Computed values

defect chalcopyrite ZnGa2S4 [I-4] by DFT (PBE) => relative energy vs. the P-42m polymorph -7.94 meV per atom
TiNbRuCo [#99] by DFT (r2SCAN) => magnetic moment 0.45 Bohr magnetons per atom
GaAl2P3 [#156] by DFT (r2SCAN) => lowest zone-centre optic mode frequency (negative when imaginary) 87.48 1/cm, one-third of the trace of the high-frequency dielectric tensor 7.977
ScInGa2O6 [P-3m1], -3% biaxial strain in the (10-10) plane, other dimensions held by DFT (PBEsol) => average nearest-neighbor distance 1.936 Å, smallest first-neighbour distance of indium 2.141 Å, longest In–neighbour distance in the first coordination sphere 2.158 Å
cuprous phosphide [#164] by DFT (PBEsol) => DOS within ~0.2 eV of E_F 0.253 states/eV per atom
Mg2ZrGeO6 [#146] by LAK (remark: doubtful: it includes the strain energy of another functional's geometry) => heat of formation -2.90 eV per atom
PbSrSn2O6 [#187] by LAK (remark: doubtful) => hole eff. mass (directional harmonic avg.) 1.315 m0
Mg2H2GeO5 [#44] by MACE-MPA-0 (machine-learned potential) => G_H 21.51 GPa, Hill-averaged Young's modulus 57.58 GPa, VRH Poisson's ratio 0.339, aggregate compressional wave velocity V_P 5.783 km/s, transverse sound velocity v_t of the polycrystalline aggregate 2.857 km/s, Debye temperature from elastic constants 408.1 K
ScPSe2Te2 [#187] by PBE+D3(BJ) => volume 23.7 Å³ per atom
ordered Ge0.75Si0.25 [#115] by DFT (PBE) (remark: without LO-TO splitting) => highest Γ-point phonon frequency 380 1/cm
Sc2InN3 [#139] by GW (G₀W₀@PBEsol) => calculated E_gap 1.63 eV
Ti4V3MoN4 [#25], (010) plane strained biaxially by -3% by DFT-LDA => DOS within ~0.4 eV of E_F 0.608 states/eV per atom
B-niobia [#15], under uniaxial strain of +1% in the [010] direction by DFT (PBE) => length of lattice vector a 12.85 Å, length of lattice vector b 4.991 Å, lattice parameter c 5.617 Å, density ρ 5.044 g/cm3, average nearest-neighbor distance 1.865 Å, smallest first-neighbour distance of niobium 1.805 Å [lab value: Nb2O5 (C2/c): a = 12.73 Å (crystal structure determination, on the paper's own axes); unstrained Nb2O5 (B, C2/c): density = 5.29 g/cm³ (X-ray)]
ordered Mg0.2Zn0.8O [#119], uniaxial ε_[001] = -2.25%, ε_⊥ = 0 by DFT (r2SCAN) => average nearest-neighbor distance 1.957 Å, smallest first-neighbour distance of oxygen 1.944 Å, longest O–neighbour distance in the first coordination sphere 1.965 Å
ordered Sc2Se0.5S2.5, isolated sheet by DFT (PBE) (remark: doubtful) => ionisation energy 6.50 eV
delta-tantalum mononitride [#225] by DFT (PBE) => avg. Fermi velocity v_F 9.994 10⁵ m/s
Cs2VF5 [#63] by PBE+U => magnetic moment 0.25 Bohr magnetons per atom
FePdAs2Se2 [#4] by DFT (PBEsol) (remark: doubtful: the gap is so narrow that the bands may be inverted) => hole eff. mass (directional harmonic avg.) 0.901 m0
BeCl2 [P3121] by DFT (PBEsol) => volume 20.5 Å³ per atom [lab value: BeCl2 (Ibam): volume = 22.58 Å³/atom (diffraction)]
W6ZnSiS6 [#174] by DFT (PBE) => volume 17.8 Å³ per atom
Ru4CSi3 [#146] by DFT (r2SCAN) => heat of formation -0.22 eV per atom
HfTaFe4 [P63mc], +0.75% biaxial strain in the (0001) plane by PET-OMat-S (machine-learned potential) => volume 13.6 Å³ per atom
ScGa2AlO6 [#146] by LAK (remark: doubtful: it includes the strain energy of another functional's geometry) => heat of formation -2.85 eV per atom
CrTiSiN [R3m], +1% biaxial strain in the (0001) plane by DFT (PBEsol) => length of lattice vector a 2.930 Å, lattice parameter c 18.54 Å, density ρ 5.130 g/cm3, average nearest-neighbor distance 2.129 Å, smallest first-neighbour distance of chromium 1.940 Å, longest Cr–neighbour distance in the first coordination sphere 1.940 Å
TaAl2 [P6/mmm] by DFT-LDA => calculated E_gap 0.00 eV
Ta3PtSi4 [#6], (001) plane strained biaxially by +2% by DFT (r2SCAN) => DOS within ~0.2 eV of E_F 0.460 states/eV per atom, energy difference ΔE with respect to the unstrained lattice 6.436 meV per atom, avg. in-plane stress (+ = tension) 3.615 GPa
LaBiAl2O6 [#132], (001) plane strained biaxially by -1% by DFT (r2SCAN) => length of lattice vector a 5.269 Å, lattice parameter c 7.688 Å, density ρ 7.747 g/cm3, average nearest-neighbor distance 2.012 Å, smallest first-neighbour distance of bismuth 2.486 Å, longest Bi–neighbour distance in the first coordination sphere 2.881 Å
InGa3Se2S2 [P3m1], +3% biaxial strain in the (0001) plane by PET-OMat-S+D3(BJ) (machine-learned potential) => volume 25.2 Å³ per atom
Na2SnPbI6 [#83] by DFT (PBEsol) => heat of formation -0.89 eV per atom
Sn3PtS8 [#166], (0001) plane strained biaxially by -0.8% by DFT (PBEsol) => length of lattice vector a 7.248 Å, lattice parameter c 17.60 Å, density ρ 5.026 g/cm3, average nearest-neighbor distance 2.459 Å, smallest first-neighbour distance of platinum 2.384 Å, longest Pt–neighbour distance in the first coordination sphere 2.384 Å
Pb2Mn2Si2O9 [C2221] by PBE+U => maximum atom-resolved spin moment 3.870 Bohr magnetons
magnesium metatitanate perovskite [#62] by MACE-MPA-0 (machine-learned potential) => volume 10.1 Å³ per atom [lab value: MgTiO3 (R-3): volume = 10.25 Å³/atom (diffraction)]